[band alignment in G0W0 (on r2SCAN's bands)] Sr2Ga2O5 [Ima2], (110) surface (remark: about 2.1 eV more on a face of like energy; the crystal distorts in a learned potential): ionization energy (G0W0) = 5.76 eV, G0W0 electron affinity of the most stable surface = 1.60 eV
[DFT-r2SCAN] LaHf2N3 [P-3m1, No. 164], neutral N monovacancy: vacancy-induced Δμ_tot = 0.00 μB
[r2SCAN+rVV10] spinel magnesium gallium oxide [Fd-3m, No. 227]: formation energy from the elements = -2.42 eV/atom
[HSE06+D3] platinic oxide [P6_3mc, No. 186]: formation energy from the elements = -0.36 eV/atom [experiment: PtO2 (phase not stated): formation enthalpy -133.3 kJ/mol]
[DFT-HSE06] wurtzite indium monoarsenide [P6_3mc, No. 186]: calculated electronic band gap = 0.47 eV [experiment: InAs (wurtzite, P63mc): band gap 0.48 eV (nanostructure, 10 K, polarized photocurrent spectroscopy)]
[r2SCAN+rVV10] AgGe2Te3 [P-1, No. 2]: density = 5.90 g/cm3, energy above the convex hull of competing phases = 78 meV per atom, E_coh per atom = 3.12 eV/atom
[r2SCANh] Ca7VMo8O32 [P1, No. 1]: formation energy from the elements = -2.66 eV/atom
[DFT-r2SCAN] Ga2Al3O8 [C2/m, No. 12], (111) slab (remark: on (111), nearest to O): energy barrier for CH4 dissociation from the molecularly adsorbed state (r²SCAN) = 0.28 eV, kinetic barrier to dissociative adsorption of CH4 gas with the r2SCAN meta-GGA = 0.175 eV, transition-state (TS) energy for CH4 splitting at the r2SCAN level = 0.18 eV
[DFT-r2SCAN] Ag2HgGeSe4 [I-42m, No. 121]: calculated electronic band gap = 0.00 eV
[DFT-HSE06] monoclinic bismuth sesquioxide: calculated electronic band gap = 3.37 eV [experiment: band gap 2.85 eV (α, monoclinic)]
[a learned potential, on slabs that it relaxed and DFT didn't] Bi5S7 [C2/m, No. 12], face: (2 0 -1): weighted surface energy ⟨γ⟩ from the Wulff construction (slabs optimised with an ML potential, not with DFT) = 0.39 J m-2, area fraction of the dominant facet family in the Wulff shape (MLIP-relaxed slabs, no DFT relaxation) = 22 %, equilibrium crystal shape (ECS) flatness (slabs relaxed by ML potential, not DFT) = 1.226, elongation of the equilibrium crystal shape from slabs relaxed with a machine-learned potential rather than DFT = 1.06, sphericity Ψ of the Wulff construction from slabs optimized with a machine-learned interatomic potential and not with DFT = 0.94, area fraction of {20−1} facets in the Wulff shape (MLIP-relaxed slabs, no DFT relaxation) = 1 %
[DFT (LDA)] CaNi2Si [P6_3/mmc, No. 194], neutral Ni monovacancy, Ni-rich: formation energy = 1.07 eV
[DFT-r2SCAN] SrPtIn [Pnma], neutral Sr vacancy, Sr-rich: formation energy = 2.75 eV
[r2SCAN+rVV10] TiAsTe [Immm, No. 71]: average volume per atom = 20.1 Å³/atom [experiment: volume 20.00 Å³/atom (153 K, diffraction)]
[r2SCAN+rVV10] Y2GaSn [P21/m]: net magnetization = 0.00 μB per atom
[r2SCAN with spin-orbit coupling] BiInTe [Pnma, No. 62]: E_inv (r2SCAN, negative for inverted bands) = 0.57 eV
[PBE0] thortveitite-type In2Ge2O7 [C2/m]: net magnetization = 0.00 μB per atom
[DFT-r2SCAN] CoAl15Sn8O32 [P1, No. 1] (remark: the magnetic order is undecided): net magnetization = 0.07 μB per atom
[DFT-r2SCAN] AgAl3As2Te2 [P-4m2, No. 115], (001) slab (remark: on (001), next to Ag and Te): kinetic barrier to dissociative adsorption of H2 gas with the r2SCAN meta-GGA = 1.736 eV, E_ads(dissociated H2, adjacent fragments, r2SCAN) = 1.58 eV, transition-state (TS) energy for H2 splitting at the r2SCAN level = 1.74 eV
[DFT-r2SCAN] CsCl-type YCd, (111) slab: E_vac − EF = 3.25 eV
[r2SCANh] Al31C16SbSe8S8 [P1, No. 1]: calculated electronic band gap = 1.17 eV
[DFT-r2SCAN] chalcopyrite silver aluminium diselenide: density = 4.95 g/cm3, energy above the convex hull of competing phases = -50 meV per atom, E_coh per atom = 3.62 eV/atom [experiment: density 5.07 g/cm³ (chalcopyrite, X-ray)]
[DFT-r2SCAN] TaBeZn [Imma, No. 74], (211) slab: surface energy per unit area = 2.49 J m-2
[DFT-r2SCAN] Bi3CuNb12O36 [P1, No. 1]: B0 = 83 GPa
[r2SCAN+rVV10] TbH2Br [R-3m, No. 166]: formation energy from the elements = -1.28 eV/atom
[r2SCAN+rVV10] SrAg3As2 [C2/m]: net magnetization = 0.00 μB per atom
[r2SCAN+U] La16MgNi7Ir8O48 [P-1, No. 2] (remark: the magnetic order is undecided): net magnetization = 0.05 μB per atom
[r2SCAN+rVV10] SnV2O6 [P-31m, No. 162]: net magnetization = 0.22 μB per atom
[r2SCAN+U] Sr15AgCu8O24 [C2, No. 5]: max. atomic moment = 0.53 μB, spontaneous magnetization = 0.00 T
[r2SCAN+rVV10] Mg2HgSe3 [Cc, No. 9]: density = 4.99 g/cm3, energy above the convex hull of competing phases = 33 meV per atom, E_coh per atom = 3.11 eV/atom
[DFT-r2SCAN] YSc2S3 [P-3m1]: density = 4.05 g/cm3, energy above the convex hull of competing phases = 23 meV per atom, E_coh per atom = 5.65 eV/atom, total DOS at the Fermi energy = 0.49 per eV per atom
[DFT-r2SCAN] ScFe4Al8 [I4/mmm], (111) surface: surface energy per unit area = 1.84 J m-2